Computed values

Ba₃InN₃ (#176) (in the Ba₃GaN₃ lattice) was studied in DFT (PBEsol), where its calculated energy gap equals 0.27 eV.
SbBr₃ (antimony(III) bromide) (#2) (under an applied pressure of 1 GPa) was studied in r²SCAN+D3(BJ), where its atomic volume equals 32.8 A^3/atom. Experiment gives SbBr3 (P212121) at ambient pressure a volume of 34.39 Å³/atom (diffraction).
Sn₄ZrS₉Te (#156) was studied in BEEF-vdW, where its D(E) averaged from about 0.4 eV below to about 0.4 eV above EF equals 0.200 states/eV per atom.
ZnAl₃ (#187) was studied in DFT (r2SCAN) (remark: without LO-TO splitting), where its highest phonon wavenumber at q = 0 (without LO–TO splitting) equals 303 cm⁻¹.